1. ordered Sb<sub>2</sub>Se<sub>1.5</sub>Te<sub>1.25</sub>S<sub>0.25</sub>, 2D sheet: PBE (remark: doubtful: it includes the strain energy of another functional's geometry) formation energy -0.11 eV per atom
2. Tl (P6<sub>3</sub>/mmc), (0001) surface plane, slab thickness = 5.6 Å: PBE theoretical band gap 0.00 eV [lab value: bulk Tl (P63/mmc): band gap = 0 eV (a metal, no gap)]
3. As1 Cs2 P1 Si1 (Ima2): PBE+D3(BJ) mean electron effective mass 0.54 electron masses
4. rutile TiO2 (P42/mnm), neutral O vacancy, 24-atom cell: HSEsol theoretical widest gap near the Fermi level 3.429 eV, theoretical gap between filled and empty levels 0.000 eV [lab value: undoped TiO2 (rutile, P42/mnm): band gap = 3.0 eV (direct)]
5. Al1 As3 Ga2 (Cm), neutral Li in an interstitial position (Li<sub>i</sub>), biaxially strained by -1% in the (001) plane, supercell of 30 atoms, pure-element chemical potentials: revPBE (remark: doubtful: it includes the strain energy of another functional's geometry) formation energy 0.67 eV
6. Co7Al9 (Pm-3m): PBEsol lattice constant a 5.727 Å
7. Ga1 Pd2 Sb1 (Pmn2<sub>1</sub>): PBEsol lattice constant a 3.753 Å, lattice constant b 5.927 Å, lattice constant c 6.273 Å, density 9.622 g/cm³, mean distance to the nearest neighbour 2.568 Å, shortest distance between two atoms 2.525 Å
8. CdCl2-type CoCl2 (R-3m), sheet, 2 layers: HSE03 theoretical band gap 3.90 eV [lab value: CoCl2 (R-3m): band gap = 3.9 eV (film, 1 layer, scanning tunnelling spectroscopy at low temperature)]
9. AlAs (Imm2), Zn substituting for Al, under -1.5% of biaxial strain in the (110) plane, 1 in 16: PBEsol lattice constant a 3.957 Å, lattice constant b 4.058 Å, lattice constant c 5.596 Å, mean distance from the doped site to its 4 nearest neighbours 2.424 Å, change in volume per atom -0.007 %
10. Al4 Cu1 Ru1 (I422), (100) surface plane, slab thickness = 12.0 Å: PBEsol work function 4.20 eV
11. ordered In<sub>0.5</sub>Ga<sub>0.5</sub>AlO<sub>3</sub> (R3), Ti on the In site (Ti<sub>In</sub>), 1 out of 4: PBE lattice constant a 5.034 Å, lattice constant c 13.70 Å, mean distance from the doped site to its 6 nearest neighbours 2.093 Å, change in volume per atom -1.000 %
12. BaCaF4 (R-3m), (11-20) surface, 6.2 Å film: PBEsol theoretical band gap 5.37 eV